DFT results

[HSE06] ReSnO3 [R-3, no. 148]: calculated VBM–CBM gap = 0.77 eV
[HSE06] Ca3Si2C2 [Cmmm, no. 65]: calculated VBM–CBM gap = 0.00 eV
[r²SCAN] Sc4GeS3 [I4/mmm, no. 139]: calculated VBM–CBM gap = 0.00 eV
[HSE06+D3] NiPS [Pbcn, no. 60]: calculated VBM–CBM gap = 1.77 eV
[HSE06] IrMnGd2B4 [P2_1/m, no. 11]: calculated VBM–CBM gap = 0.00 eV
[HSE06] α-Mg3N2: calculated VBM–CBM gap = 2.75 eV; vs experimental value: band gap 2.8 eV (anti-bixbyite)
[HSE06] ordered PbTe0.5Se0.5 [I4_1/amd, no. 141]: calculated VBM–CBM gap = 0.77 eV; vs experimental value: PbTe0.5Se0.5 (alloy, Fm-3m): band gap 0.3 eV (300 K, optical gap)
[HSE06+D3] PtAg2O2 [Immm, no. 71]: calculated VBM–CBM gap = 1.38 eV
[HSE06] Be4GeSiSe4 [R3m]: calculated VBM–CBM gap = 1.54 eV
[r2SCAN+U] ilmenite-type TiNiO3: calculated VBM–CBM gap = 3.27 eV
[HSE06] Sn2Sb2Te2Se3 [P-3m1, no. 164]: calculated VBM–CBM gap = 0.22 eV
[HSE06] Pt3SnS [Pm-3m]: calculated VBM–CBM gap = 0.00 eV